First-principles data

According to Meep, on r²SCAN with the gap of HSE06, alpha-BiFeO₃ has a 365 nm extinction ratio as a wire-grid polarizer of 1.4 dB and a wire grid polarizer transmission (365 nm) of 95 %.

At the r²SCAN+rVV10 level, BeSnP2 in I-42d shows an E_form of -0.30 eV atom⁻¹.

At the r²SCAN level, Mo6Fe7 in R-3m shows a V/N of 13.3 Å³/atom.

At the r²SCAN level, kesterite Cu2ZnSnSe4 in I-4 shows an E_form of -0.47 eV atom⁻¹. When it is measured, the formation enthalpy is -391.91 kJ/mol (298 K, calorimetry from elements).

At the r²SCAN level, Cu₂HfGa in P6₃/mmc shows an E_form of -0.32 eV atom⁻¹.

According to r²SCAN, a (103̄)-oriented Sc₆Se₂S surface in P2₁/c has a γ_surf of 1.07 J/m2.

According to HSE06, Cd4TeSeS2 in I-42m has a calculated smallest direct gap of 1.59 eV and a calculated band gap including spin-orbit coupling of 1.43 eV.

According to r²SCAN, Tm₄B₃C₄ in P1̄ has a bulk modulus B of 136 GPa.

At the r²SCAN+rVV10 level, scheelite-type YVO₄ shows a V/N of 11.7 Å³/atom. As measured, YVO4 (I41/amd) has a volume of 13.28 Å³/atom (diffraction).

At the r²SCAN with the gap of HSE06, with independent particles level, Sr₂Cu₂NpS₅ in C2/m shows an imaginary refractive index k of the film at 193 nm of 1.30, a refractive index n of the film at 193 nm of 2.31 and a layer thickness d (OD = 3, λ = 193 nm) of 80 nm.

At the r²SCAN level, ZrCuSiAs-type LaMnAsO (remark: without scattering by spins) shows a lattice thermal conductivity along the a axis at 300 K from the Boltzmann transport equation with r2SCAN of 13.39 W/(m·K), a component of the lattice thermal conductivity tensor along b at 300 K (DFT-r2SCAN, BTE) of 13.39 W/(m·K), a c-axis lattice thermal conductivity at 300 K from the Boltzmann transport equation with r2SCAN of 5.29 W/(m·K), a direction-averaged phonon thermal conductivity of the isotopically pure crystal at 300 K from the Boltzmann transport equation with r2SCAN of 10.69 W/(m·K) and a κL along the highest-κ direction at 300 K (r2SCAN, BTE) of 13.39 W/(m·K).

At the r²SCAN level, Mg2ZnSeS2 in Cmc21 shows a calculated density of 3.13 g/cm^3, an energy above the lowest-energy combination of other phases of 36 meV/atom and a crystal binding energy relative to isolated atoms of 3.59 eV atom⁻¹.

At the r²SCAN level, ZnRh₂O₄ in Fd3̄m shows an E_form of -1.15 eV atom⁻¹.

According to r²SCAN, with independent particles, Cu₃Ag₂ in P4/nmm has an imaginary refractive index k of the film at 248 nm of 1.67 and a refractive index n of the film at 248 nm of 1.40.

At the r²SCAN+rVV10 level, La₂ZnBi₄ in P4̄m2 shows an E_form of -0.78 eV atom⁻¹.

At the r²SCAN level, a (112)-oriented Ba₂OTe surface in P4/nmm (remark: perhaps lowered by a distortion) shows a γ_surf of 0.28 J/m2.